[r2SCAN+D3(BJ)+SOC] VWS3Se (space group P3m1): average DOS within approximately ±0.2 eV of the Fermi level = 0.120 states/eV per atom, highest spin magnetic moment among all atomic sites = 1.006 μ_B, largest orbital moment magnitude on any atom = 0.007 μ_B
[DFT-HSE06] AlIn4N5 (space group #160), -1.5% uniaxial strain along [1-100]: calculated min. direct gap = 0.939 eV, strain energy Es = 1.775 meV atom⁻¹, uniaxial stress (tension positive) = -2.586 GPa
[PET-MAD-S 1.6 (machine-learned potential)] Ba3O4Pd (space group #139): elastic constant C44 = 5.39 GPa, Poisson's ratio (Hill) = 0.363
[DFT-r2SCAN] AsPdSb (space group #31) (remark: without LO-TO splitting): top zone-centre optical mode = 223 cm^-1
[PET-OMat-S (machine-learned potential)] ScRu2RhB2 (space group Cmmm): K0 = 220 GPa
[rev-vdW-DF2] Mo3Ta4W2 (space group #164) (remark: doubtful: it includes the strain energy of another functional's geometry): formation energy = -0.15 eV atom⁻¹
[HSEsol] GeO4Si (space group #65), -3% biaxial strain in the (001) plane, other dimensions held: calculated band gap Eg = 6.06 eV
[DFT-HSE06] dimolybdenum nitride (Mo2N) (space group #141): minimum optical phonon frequency ω_min at the Γ point (imaginary modes negative) = 46.27 cm^-1
[HISS] delafossite PdCoO2 (space group R-3m): calculated band gap Eg = 0.00 eV [measured: band gap 0 eV (a metal, no gap)]
[DFT-HSE06] AuGa7 (space group #225): average DOS within approximately ±0.2 eV of the Fermi level = 0.276 states/eV per atom
[DFT-PBEsol] AlCdSSb (space group #160) (remark: doubtful): isotropic average of the lattice thermal conductivity tensor at 300 K = 8.889 W m-1 K-1, 300 K lattice thermal conductivity (LTC) transverse to the c axis = 9.535 W m-1 K-1, c-axis component of the lattice thermal conductivity tensor at 300 K = 7.598 W m-1 K-1, mean κ_lat of the monoisotopic crystal at T = 300 K = 9.072 W m-1 K-1
[PET-MAD-S 1.6 (machine-learned potential)] HfNb2Mo (space group Immm): shear modulus (VRH average) = 53.98 GPa, isotropic Young's modulus in the Voigt–Reuss–Hill (VRH) scheme = 143.2 GPa, Poisson's ratio (Hill) = 0.327, longitudinal sound speed in the polycrystalline material = 4.505 km/s, speed of sound (shear waves, polycrystal) = 2.286 km/s, Debye temperature derived from elastic moduli = 288.4 K
[DFT-PBEsol] NiRuSc2 (space group #123), at 10 GPa (remark: without LO-TO splitting): top zone-centre optical mode = 351 cm^-1
[DFT-HSE06] LaPtSbO6 (space group P312), +1.6% biaxial strain in the (0001) plane: calculated band gap Eg = 4.02 eV
[PET-OMat-S (machine-learned potential)] aluminum phosphate (AlPO4) (space group #4), -1.2% biaxial strain in the (001) plane (remark: without LO-TO splitting): top zone-centre optical mode = 1230 cm^-1
[PET-MAD-S 1.6 (machine-learned potential)] BeSe6Zn5 (space group #156): minimum optical phonon frequency ω_min at the Γ point (imaginary modes negative) = 34.93 cm^-1
[DFT-PBEsol] As2Ga5P2Sb (space group #160), on the lattice of In5P2As2Sb: minimum optical phonon frequency ω_min at the Γ point (imaginary modes negative) = 40.38 cm^-1
[AM05] Ta2Nb2MoP5 (space group P-6m2): formation energy = -0.99 eV atom⁻¹
[DFT-HSE06] CdHg2Se5Zn2 (space group #160): formation energy = -0.60 eV atom⁻¹
[DFT-HSE06] FrBrCl (space group C2/m): calculated band gap Eg = 3.36 eV
[DFT-PBEsol] BaHfO8V2 (space group #164): formation energy = -2.96 eV atom⁻¹
[rVV10] strontium nitride hydride (Sr2NH) (space group #164): formation energy = -0.69 eV atom⁻¹
[r2SCAN+D3(BJ)] AlInK2O4 (space group #10), on the lattice of K2ScInO4 (remark: without LO-TO splitting): top zone-centre optical mode = 517 cm^-1
[DFT-PBEsol] SeSn2Te (space group #25): formation energy = -0.34 eV atom⁻¹
[DFT-PBEsol] Sc4Se3STe2 (space group C2): minimum optical phonon frequency ω_min at the Γ point (imaginary modes negative) = 26.30 cm^-1
[PET-OMat-S (machine-learned potential)] BaH3In3Sn3Sr2 (space group #146): speed of sound (shear waves, polycrystal) = 2.002 km/s, Debye temperature derived from elastic moduli = 223.6 K
[DFT-PBEsol] InAlPSb (space group Cm): average volume per atom = 26.9 Å3/atom
[DFT-r2SCAN] LaPt2ScZn (space group #119), on the lattice of SrScPt2Zn: mean nearest-neighbour distance = 2.791 Å, mean distance d_avg of the 16 nearest atoms from the La site = 3.461 Å
[r2SCAN+SOC] Cl4Fr2Ge (space group #139): average volume per atom = 35.4 Å3/atom
[TASK] HgMgS2 (space group #26): hole effective mass (harmonic mean over directions) = 0.765 m₀
[DFT (LDA)] GeSiS2Se2 (space group C2): K0 = 26 GPa
[DFT (LDA)] BeHSbSr (space group #156), +3% uniaxial strain along [0001] (remark: without LO-TO splitting): top zone-centre optical mode = 1462 cm^-1